DFT results

## ScIrAl (Pnma), no spin
DFT (r2SCAN) results
bulk elastic modulus: 146 GPa

## Al4B6O15 (R3)
DFT (r2SCAN) results
ρ_calc: 2.80 g/cm^3
formation energy with respect to competing phases: -6 meV/atom
cohesive energy E_c: 6.65 eV/atom

## PtAu7 (Fm-3m), (110) surface
DFT (r2SCAN) results
surface energy per unit area: 1.1 J m-2

## monoclinic HfO2 (P21/c), gap: HSE06, wavelength: 589, thickness: 500
an independent-particle absorption spectrum (r²SCAN, shifted to HSE06's gap) results
computed blueshift of the optical absorption onset from the electronic band gap: 0.09 eV
index of refraction at 589 nm: 2.10
birefringence at 589 nm: 0.075
experimental value: HfO2 (monoclinic, P21/c): refractive index = 2.01 (film, at 550 nm, spectroscopic ellipsometry)

## BaIn₂As₂ (No. 194)
r²SCAN+rVV10 results
bulk elastic modulus: 50 GPa

## (NO₂)PtF₆ (No. 65)
optB86b-vdW results
remark: the magnetic order is undecided
magnetic moment per atom: 0.1 μ_B/atom

## TlAs (No. 216)
Boltzmann equation in r²SCAN results
remark: without scattering by electrons; metallic, and in good metals electrons carry most of the heat; the lattice part leaves out scattering by electrons, so may be too high
r2SCAN Boltzmann-transport lattice thermal conductivity anisotropy (highest/lowest direction) at 300 K: 1.00
worst-direction phonon thermal conductivity k_ph at 300 K (Boltzmann transport, r2SCAN): 9.57 W/(m·K)
avg. lattice thermal conductivity (LTC) at 300 K with the r2SCAN meta-GGA: 9.57 W/(m·K)

## Ga₂GeTe (No. 122)
DD-r²SCANH with spin-orbit coupling results
computed energy band gap: 0.9 eV

## Mg₃Rh₄Al (No. 229)
DFT (r2SCAN) results
ρ_calc: 7.46 g/cm^3
formation energy with respect to competing phases: 6 meV/atom
cohesive energy E_c: 4.49 eV/atom
electronic DOS g(E_F): 0.37 per eV per atom

## YNiC2 (Amm2), (211) surface, no spin
DFT (r2SCAN) results
surface energy per unit area: 1.8 J m-2

## TiSn₂O₆ (No. 136)
r²SCANh, of the electrons alone, at long wavelengths results
birefringence Δn: 0.130
refractive index n: 2.140

## ZrTiZn₂ (No. 123)
DFT (r2SCAN) results
principal plasma energy ratio ħω_p,mid/ħω_p,max: 1
solar absorptance α_s (flat surface): 44 %
luminous transmittance in daylight (10 nm film): 23 %
localized surface plasmon resonance quality factor −ε_1/ε_2 at 300 nm: 0.066
reflectivity R(λ = 300 nm): 42 %
300 nm reflectivity contrast between light polarizations: 3 points

## La₂Al₂Ge₃ (No. 12)
DFT (r2SCAN) results
absolute ratio of negative- to positive-Grüneisen mode contributions to thermal expansion at 300 K, calculated with r²SCAN: 0.00 %
fully quasi-harmonic mean linear thermal expansivity at T = 300 K computed with r2SCAN: 12.3 ppm/°C

## TmMn6Sn6 (P6/mmm)
r²SCAN, with independent particles results
imaginary refractive index k of the film at 193 nm: 2.38
Re(ñ) of the film at 193 nm: 1.35

## Cd₃SeS₂ (No. 43)
hybrid DFT (HSE06) results
computed E_g (direct): 1.89 eV

## Cu₅GeP (No. 123)
DFT (r2SCAN) results
bulk elastic modulus: 137 GPa